Computed values

crystal & symmetry & method & remark & mean atomic volume [Å^3/atom] & measured \\
\hline
trigonal ordered Mg$_{4}$Ta$_{0.5}$Nb$_{1.5}$O$_{9}$ & P3, no. 143 & r²SCAN & - & 10.7 & - \\
tetragonal CrHf$_{2}$In & P4/mmm, no. 123 & PET-OMat-S (machine-learned potential) & - & 19.3 & - \\
monoclinic ordered Hf$_{0.5}$Ti$_{1.5}$Ni$_{2}$GaBi & C2, no. 5 & r²SCAN & - & 17.1 & - \\
delafossite AgO$_{2}$Sc & R$\bar{3}$m, no. 166 & MACE-MPA-0 (machine-learned potential) & - & 14.3 & - \\
tetragonal Cu$_{2}$InNi & P4/nmm, no. 129 & HSE & - & 13.7 & - \\
monoclinic Ag$_{3}$AsO$_{8}$PSc & Cm, no. 8 & r²SCAN & - & 13.0 & - \\
half-Heusler CoGeNb & - & revTPSS & - & 14.9 & - \\
tetragonal AuBaIn$_{3}$ & I4mm, no. 107 & r2SCAN+D3(BJ) & - & 27.3 & - \\
Sc4Bi2O & I4/mmm & GGA-PBEsol & - & 20.2 & - \\
Zr12AlIn5N6 & P-62m & r²SCAN & - & 17.3 & - \\
orthorhombic CaO$_{2}$Zn & Pnma, no. 62 & DFT-LDA & - & 11.3 & - \\
tetragonal Nb$_{3}$Pt$_{2}$W$_{3}$ & P$\bar{4}$m2, no. 115 & PET-OMAD-S (machine-learned potential) & - & 16.1 & - \\
tetragonal Ag$_{2}$Al$_{2}$Ca & P4/nmm, no. 129 & HISS & - & 21.0 & - \\
orthorhombic AgCd$_{2}$GaSe$_{4}$ & Fmm2, no. 42 & PET-OMat-S (machine-learned potential) & - & 27.8 & - \\
orthorhombic CaCu$_{2}$Mg$_{5}$ & Immm, no. 71 & PET-OMat-S (machine-learned potential) & - & 21.7 & - \\
orthorhombic C$_{2}$CoPu & Amm2, no. 38 & GGA-PBEsol & - & 11.7 & - \\
monoclinic Au$_{3}$La$_{2}$Pd$_{2}$ & C2/m, no. 12 & SOGGA & - & 20.6 & - \\
monoclinic ordered InAs$_{0.4}$Sb$_{0.6}$ & Cm, no. 8 & GGA-PBEsol & - & 31.9 & - \\
tetragonal Ga$_{2}$S$_{4}$Sr & I422, no. 97 & SCAN & - & 23.7 & - \\
trigonal In$_{3}$Pt$_{2}$ & P$\bar{3}$m1, no. 164 & GGA-PBEsol & - & 19.8 & - \\
tetragonal Au$_{5}$CaGa & I$\bar{4}$m2, no. 119 & GGA-PBEsol & - & 18.6 & - \\
Bi2Se2S & C2/m & r2SCAN+D3(BJ) & - & 28.0 & - \\
Be3Mn4Si3O12S & P-43n & r²SCAN & not the ground state & 12.3 & volume = 12.14 Å³/atom (diffraction) \\
monoclinic Ag$_{3}$Cu$_{3}$Sb$_{2}$Sn$_{2}$ & Pm, no. 6 & GGA-PBEsol & - & 18.9 & - \\
VPd5 & Cmmm & GGA-PBEsol & - & 14.2 & - \\
Ag2HgGeS2Te2 & C2 & HSE & - & 27.3 & - \\
CuAl2-type CuIn$_{2}$ & I4/mcm, no. 140 & r²SCAN & - & 19.6 & - \\
chalcopyrite As$_{2}$MgSi & - & GGA-PBEsol & - & 23.4 & - \\
LiCdTi2Al2Ga2 & Fmm2 & HSE & - & 16.0 & - \\
orthorhombic ordered In$_{0.8}$Al$_{0.2}$P$_{0.6}$Sb$_{0.4}$ & Imm2, no. 44 & GGA-PBEsol & doubtful: it relaxed to a cell whose proportions differ from the given one's by over 8% & 27.7 & - \\
tetragonal AgBiMg & P4/nmm, no. 129 & GGA-PBEsol & - & 23.1 & - \\
monoclinic AlB$_{2}$FeMn & C2/m, no. 12 & GGA-PBEsol & - & 9.0 & - \\